Calculated properties

| compound | symmetry | system | experiment | functional | remark | result |
|---|---|---|---|---|---|---|
| Zr2IrP | P21/m | - | - | r²SCAN | - | main component Vzz of the EFG tensor at Ir 10.6 ×10²¹ V/m²; asymmetry parameter of the electric field gradient at Ir 0.44; magnitude of the Ir quadrupole coupling constant 208 MHz; highest NQR transition frequency for Ir 107 MHz |
| ZnP2O6 | Cc | - | - | r²SCAN | - | u_rms(Zn) along a at 298 K 0.109 Å; root mean square displacement (RMSD) of Zn along the crystallographic b axis at 298 K 0.111 Å; 298 K rms displacement ⟨u_c²⟩^(1/2) of zinc atoms 0.122 Å; u_rms(P) along a at 298 K 0.100 Å; root mean square displacement (RMSD) of P along the crystallographic b axis at 298 K 0.101 Å; 298 K rms displacement ⟨u_c²⟩^(1/2) of phosphorus atoms 0.099 Å |
| cubic Si(111)/rhombohedral GeSb2Te4(0001) interface | - | - | - | r2SCAN+rVV10 with HSE06 band edges | this method missed its lab check | valence band offset (film relative to the substrate) -0.12 eV; conduction band offset (film relative to the substrate) 0.87 eV |
| α-quartz-type AlPO4 | - | - | - | r²SCAN | - | rms vibrational amplitude of aluminum along a single axis at T = 298 K 0.082 Å; rms vibrational amplitude of phosphorus along a single axis at T = 298 K 0.081 Å; rms vibrational amplitude of oxygen along a single axis at T = 298 K 0.112 Å |
| TiV2S4 | C2/m | - | - | r2SCAN + spin-orbit coupling | - | MAE/V 0.025 MJ/m³; magnetic anisotropy ΔE 0.0094 meV per magnetic atom |
| Rb3LiOsO4 | #15 | - | - | r²SCAN | - | magnitude of the Os quadrupole coupling constant 581 MHz; highest NQR transition frequency for Os 295 MHz |
| BaAu2Sn2 | #139 | - | - | r²SCAN | - | main component Vzz of the EFG tensor at Au -4.88 ×10²¹ V/m²; asymmetry parameter of the electric field gradient at Au 0.00 |
| Y4SnC2Bi | #187 | - | - | r²SCAN | - | visible light transmittance of a 10 nm film 33 % |
| Ti4VFe | #12 | - | - | r2SCAN + spin-orbit coupling | - | MAE/V 0.0095 MJ/m³; magnetic anisotropy ΔE 0.0027 meV per magnetic atom |
| Ca8IrPd2 | #8 | - | - | r²SCAN | - | main component Vzz of the EFG tensor at Ir -6.46 ×10²¹ V/m²; asymmetry parameter of the electric field gradient at Ir 0.11; magnitude of the Ir quadrupole coupling constant 127 MHz; highest NQR transition frequency for Ir 63.8 MHz |
| Sn2O(SO4) | #114 | manganese atom occupying a tin lattice site, 8e site at (0.01, 0.16, 0.13), most favorable growth conditions for the defect | - | r2SCAN with HSE06 band edges | further charges may be stable | formation energy with the Fermi level at midgap 0.69 eV |
| VAl2 | #141 | - | - | r²SCAN | - | energy above the convex hull 92 meV per atom |
| 2H-WSe2 | P63/mmc | - | - | HSE06 + spin-orbit coupling | - | intrinsic charge-carrier density (ni, 600 K) 1.4e+14 cm⁻³ |
| BaLa2Sb2 | P4/mbm | 121Sb Mössbauer spectrum | - | r2SCAN+rVV10 | - | asymmetry parameter of the electric field gradient at Sb 0.27 |
| PbPdF5 | #15 | - | - | r2SCAN shifted to the HSE06 gap | - | Abbe no. 5.6 |
| Na14Mn2O9 | #147 | - | - | r2SCAN + spin-orbit coupling | - | local orbital moment on Mn for spin quantisation along the c axis 0.002 μ_B; orbital magnetic moment of manganese with spins along the a axis 0.002 μ_B |
| amorphous Sb37S35Se28 | - | - | - | r2SCAN with HSE06's shift | - | calculated Tauc gap 1.736 eV; real part of the refractive index at 1550 nm 2.863 |
| Fe3Pd12Al | P4/mmm | - | - | r2SCAN + spin-orbit coupling | - | MAE/V -0.050 MJ/m³; magnetic anisotropy ΔE -0.024 meV per magnetic atom |
| HfSiSe | #129 | conduction electrons | - | r2SCAN + spin-orbit coupling | The undoped crystal's own electrons and holes change the coefficient by 10 μV/K or more up to 10²¹ per cm³ at 300 K, up to 10²¹ at 600 K and up to 10²¹ at 900 K, and the second set's often at heavier doping and lower temperature too. Those values hang on the overlap, and on giving electrons and holes the same relaxation time. r2SCAN can close a real gap. HSE06 gives these bands no gap | S at carrier concentration 1e+21 cm⁻³ and T = 600 K -2 μV K⁻¹ |
| ZnSn2O5 | #63 | oxygen self-interstitial | - | r2SCAN with HSE06 band edges | - | zero-phonon line for electron capture in charge state +1 1.91 eV |
| MnPd3Au2 | #65 | - | - | r²SCAN | - | magnitude of the Au quadrupole coupling constant 71.1 MHz; highest NQR transition frequency for Au 37.2 MHz |
| KCrSe2 | #166 | - | - | r2SCAN + spin-orbit coupling | - | local orbital moment on Se for spin quantisation along the c axis 0.006 μ_B; orbital magnetic moment of selenium with spins along the a axis 0.005 μ_B |
| 4H-SrMnO3 | P63/mmc | - | Néel temperature 278 K | r²SCAN | - | Néel temperature TN 206 K; magnetic transition temperature (MFA) 345 K; Curie-Weiss temperature θCW -387 K; energy span of the magnon dispersion 61 meV; fastest spin-wave speed 18 km/s |
| La2Y3N4 | #12 | - | - | r²SCAN | - | ρ × λ (worst axis) 57.3 ×10⁻¹⁶ Ω m² |